| Compound | Symmetry | Case | Theory | Remark | Theoretical band gap [eV] | lab value |
|---|---|---|---|---|---|---|
| AlZrCN | No. 123 | under biaxial strain of +0.75% in the (001) plane | PBEsol | - | 0.00 | - |
| CsSnCl2Br | P4/mmm | +3% biaxial strain in the (001) plane | HSE06@PBE | - | 1.45 | unstrained CsSnCl2Br (alloy, Pm-3m): band gap 2.42 eV (diffuse reflectance) |
| Pb2ZrSnO6 | No. 160 | +1.6% biaxial (0001) strain at constant perpendicular cell length | PBE0@PBE | doubtful: the step to a band edge, which was taken from another method's bands, may not hold here | 5.11 | - |
| ordered In0.75Ga0.25P | No. 215 | - | HSE06@PBE | - | 1.33 | In0.75Ga0.25P (P63mc): band gap 1.6 eV (nanostructure, 10 K, photoluminescence assigned to band-to-band emission) |